Calculated properties

SrMg2O3 (Immm) by SevenNet-0+D3(BJ) (machine-learned potential) => atomic volume 12.2 Å3/atom
monoclinic ordered Mg0.25Cd0.25Zn0.5Se0.25S0.75 (Cm, #8) by GGA-PBEsol => atomic volume 22.2 Å3/atom
monoclinic Mo5Ag (P2/m, #10) by MACE-MPA-0 (machine-learned potential) => atomic volume 16.0 Å3/atom
Mn2Au3Al (P4mm) by MACE-MPA-0 (machine-learned potential) => atomic volume 16.6 Å3/atom
orthorhombic ordered PbCd3Se2Te1.5S0.5 (Fmm2, #42) by r²SCAN => atomic volume 33.2 Å3/atom
rhombohedral MnPdS2 (R-3m, #166) by MACE-MPA-0 (machine-learned potential) => atomic volume 16.8 Å3/atom
MoRu (C2) by PET-OMat-S (machine-learned potential) => atomic volume 14.8 Å3/atom
tetragonal Ti4HfGe3 (I4/mcm, #140) by PET-OMat-S (machine-learned potential) => atomic volume 16.8 Å3/atom
MnPdTe2 (R3m) by r2SCAN+rVV10 => atomic volume 25.6 Å3/atom
orthorhombic V3C (Pmmn, #59) by PET-OMat-S (machine-learned potential) => atomic volume 11.7 Å3/atom
rhombohedral FeIr2Pd (R3m, #160) by GGA-PBEsol => atomic volume 13.4 Å3/atom
rhombohedral Ba2SrLu4O9 (R32, #155) by GGA-PBEsol => atomic volume 15.7 Å3/atom
tetragonal AuSeO4 (I-4, #82) by SOGGA => atomic volume 14.7 Å3/atom
NaCoF3 (Cmcm) by HSE => atomic volume 11.6 Å3/atom; vs observed: NaCoF3 (Pnma): volume 11.83 Å³/atom (293 K, diffraction)
orthorhombic HfZrCoNi (Amm2, #38) by GGA-PBEsol => atomic volume 15.7 Å3/atom
TiPt2Cu (I4/mmm) by r²SCAN => atomic volume 14.3 Å3/atom
orthorhombic K2TlCl3 (Immm, #71) by rVV10+SOC => atomic volume 31.1 Å3/atom
In5GaAsPSb4 (Cm) by N12 => atomic volume 30.8 Å3/atom
monoclinic HfCl2Br2 (P2/c, #13) by LDA => atomic volume 27.0 Å3/atom
triclinic ordered CdSi0.5Ge0.5P0.5As1.5 (P1, #1) by rSCAN => atomic volume 23.9 Å3/atom
SnGe3S4Se4 (P222) by rVV10 => atomic volume 28.4 Å3/atom
tetragonal Y6In3O2 (I4/mmm, #139) by r²SCAN => atomic volume 24.6 Å3/atom
orthorhombic PbCd4Te5 (Imm2, #44) by HSE => atomic volume 37.6 Å3/atom
FeP4 (C2221) by GGA-PBEsol => atomic volume 13.7 Å3/atom; vs observed: volume 14.13 Å³/atom (diffraction)